Computed values

Task: estimate the DFT-r2SCAN result for CuScSeS [P3m1].
Answer: magnetization M 0.00 μB per atom

Task: estimate the DFT-r2SCAN result for ScIrTe [F-43m].
Answer: V/N 20.9 Å³ per atom

Q: What does DFT-HSE06 give for β-Ga2Se3?
A: The calculated minimum direct band gap is 2.10 eV and the mass density is 4.90 g/cc.
As measured, it has a band gap of 1.98 eV (β, 300 K, electrical).

Task: estimate the DFT-HSE06 result for LiCuO2 [C2/m].
Answer: calculated electronic band gap 2.32 eV

Task: estimate the DFT-r2SCAN result for LiPtCd2 [Fm-3m].
Answer: enthalpy of formation -0.47 eV atom⁻¹

Task: estimate the r2SCAN+rVV10 result for Na4Tl15Te20 [C2].
Answer: mass density 7.45 g/cc, decomposition energy (negative if stable) 69 meV atom⁻¹, crystal binding energy relative to isolated atoms 2.64 eV atom⁻¹ and N(EF) 0.31 per eV per atom

Q: What does DFT-PBEsol give for YbNiAl [P-62m]?
A: The Hubbard-I f-to-conduction-band excitation energy is 5.3 eV.

Task: estimate the r2SCAN+rVV10 result for alpha2-Au3Zn.
Answer: V/N 16.3 Å³ per atom
In the lab, it shows a volume of 16.26 Å³/atom (diffraction).